Simulation summary

formula; space group; functional; bulk modulus B [GPa]; observed
Co1 Fe2 Ni1; #99; MEAM (force field); 188; -
Al1 As1 Bi1 Ga1; #24; LDA; 58; -
Bi1 Cl6 Cs2 In1; #123; MACE-MPA-0 (machine-learned potential); 20; -
Pt1 Rh2; #155; MACE-MPA-0 (machine-learned potential); 232; Rh0.66Pt0.33 (fcc solid solution, Fm-3m): bulk modulus 259 GPa (300 K, synchrotron XRD in diamond anvil cell)